DFT results

crystal  space group  functional  remark  volume per atom [Å3/atom]  lab value
AlAuTi  #194  DFT (r2SCAN)  -  16.2  -
AgCd2AlTe4  I-42m  DFT (PBEsol)  -  32.0  -
RuBiSb  P21/c  DFT (r2SCAN)  -  22.8  -
SnW₃  #223  r2SCAN-L  -  16.9  -
InSb2  P6/mmm  PET-OMat-S (machine-learned potential)  -  28.6  -
InAlPt₅Pd  #71  DFT (r2SCAN)  -  15.4  -
V₂PtSe₆  #12  r2SCAN+D3(BJ)  -  20.7  -
Cd₂Pb₆TeSSe₆  #107  PET-OMAD-S (machine-learned potential)  -  27.3  -
Ga₄Cu₂AuAg₃  #38  PET-OMat-S (machine-learned potential)  -  16.4  -
NiK₃CsO₄  #8  PET-OMat-S (machine-learned potential)  -  20.8  -
Zn₈HgCdSe₆Te₄  #5  hybrid DFT (HSE06)  -  26.5  -
Mg2PdIn  P4/mmm  MS2  -  18.3  -
TlHg₂CsTe₄  #23  LAK  -  44.7  -
SnSi₃C₂Ge₂  #42  MACE-MPA-0 (machine-learned potential)  doubtful: it relaxed to a cell whose proportions differ from the given one's by over 8%  16.6  -
YCd3  Immm  DFT (PBEsol)  -  21.7  YCd3 (Fm-3m): volume 25.45 Å³/atom (diffraction)
CdPd₂Ti  #123  DFT (r2SCAN)  -  16.4  -